Simulation summary

O₁₂Pb₄TiZr₃ in I4mm / r²SCAN / density 7.85 g/cm³ / formation energy with respect to competing phases 40 meV per atom / cohesive energy E_c 6.01 eV/atom
AuPb₂Rb in Cmcm / the RPA on the volume (on r2SCAN's orbitals) / equilibrium volume V_0 within the random phase approximation (RPA) 31.08 Å3/atom
NiPt3O6 in Pbam / r2SCAN+U (remark: without scattering by spins) / lattice thermal conductivity along the a axis at 300 K from the Boltzmann transport equation with r2SCAN+U 26.92 W m⁻¹ K⁻¹ / lattice contribution to the thermal conductivity along b at 300 K (Peierls–Boltzmann equation, r2SCAN with a Hubbard U correction) 24.03 W m⁻¹ K⁻¹ / c-axis lattice thermal conductivity at 300 K from the Boltzmann transport equation with r2SCAN+U 42.30 W m⁻¹ K⁻¹ / maximum directional κ_L at 300 K from the r2SCAN+U phonon Boltzmann transport equation 42.30 W m⁻¹ K⁻¹ / orientation-averaged κ_ph at 300 K with all elements monoisotopic (Boltzmann transport, r2SCAN with a Hubbard U correction) 31.59 W m⁻¹ K⁻¹
ordered Sr₀.₇₅Ca₀.₂₅S in Cmmm / r²SCAN / volume per atom 26.5 Å3/atom
Mg2IrAl in F-43m, (331) surface / r²SCAN / surface formation energy 1.11 J m-2
Hg₃InLi₆ in P2₁/m / G0W0 from r2SCAN / G0W0 quasiparticle lifetime of electrons 2 eV above the Fermi level 5.8 fs / single-shot GW inelastic MFP of excited electrons at 2 eV 5.2 nm / single-shot GW inelastic MFP of excited electrons at 5 eV 1.05 nm / G0W0 hole lifetime at 2 eV 3.7 fs / G0W0 hole inelastic mean free path at 2 eV 1.8 nm
chalcopyrite MgP₂Sn / r²SCAN / e-ph coupling parameter for 0.1 doped holes per atom using the r²SCAN functional 0.42 / Allen–Dynes log-average phonon frequency (0.1 holes/atom, r2SCAN) 13.3 meV / anisotropic T_c at a doping of 0.1 holes per atom (r2SCAN) 0.7 K / r2SCAN superconducting transition temperature at a doping of 0.1 holes per atom 0.6 K
Mn₂O₆Te in P4₂/mnm, gap: HSE06, wavelength: 365, thickness: 500 / an independent-particle absorption spectrum (r2SCAN, shifted to HSE06's gap) / calculated offset of the absorption edge above E_g 0.01 eV / Δn at 365 nm 0.906
beta-GaTe / HSE06+D3 / calculated band gap 0.58 eV [expt.: GaTe (P63/mmc): smallest direct gap 1.45 eV (film, optical transmission)]
Mg₂O₇Rb₂Si₂ in P3̄1m / r²SCAN / density 4.16 g/cm³ / formation energy with respect to competing phases 73 meV per atom / cohesive energy E_c 5.37 eV/atom
C₂GeTi₃ in P6₃/mmc / r²SCAN / phonon-limited resistivity at 300 K along the most conductive direction (r2SCAN) 15.30 micro-ohm cm
GaN₅Sr₆ in P6₃/mcm / r2SCAN+rVV10 / maximum acousto-optic figure of merit M_2 for longitudinal waves 1.69 10⁻¹⁵ s³/kg / maximum Brillouin figure of merit n⁷p²/(ρv) 29.1 10⁻⁹ m² s/kg / orientation-averaged dn/dp 1.78 10⁻³ per GPa / max. stress optical coefficient (SOC) 7.91 per TPa